[HSE06@PBE] WSe2, sheet, -1% biaxial strain in its plane: ionisation energy = 5.2 eV
[PBE] Ga2SeTe2, freestanding sheet: electronic density of states near the Fermi level (within about 0.2 eV) = 0.393 states/eV per atom
[r2SCAN+rVV10] Y2BiAlO6 in Fm-3m, no. 225, at 20 GPa: electronic density of states near the Fermi level (within about 0.2 eV) = 0.120 states/eV per atom
[optB88-vdW] B2 ScCu: bulk modulus K = 92 GPa
[PBEsol] rocksalt tin(II) selenide: cell volume per atom = 26 Å³/atom [lab value: volume = 27.27 Å³/atom (diffraction)]
[LDA] As2SiO5 in Cmc21, no. 36: ΔEf = -2.0 eV per atom
[PBE+D3(BJ)] Fe3SeTe2 in P4mm, no. 99, -3% uniaxial strain along [100]: cell volume per atom = 19 Å³/atom
[PBEsol] weberite-type Y3TaO7 in C2221, no. 20, -1% uniaxial strain along [010]: cell volume per atom = 13 Å³/atom [lab value: unstrained Y3TaO7 (C2221): volume = 13.17 Å³/atom (diffraction)]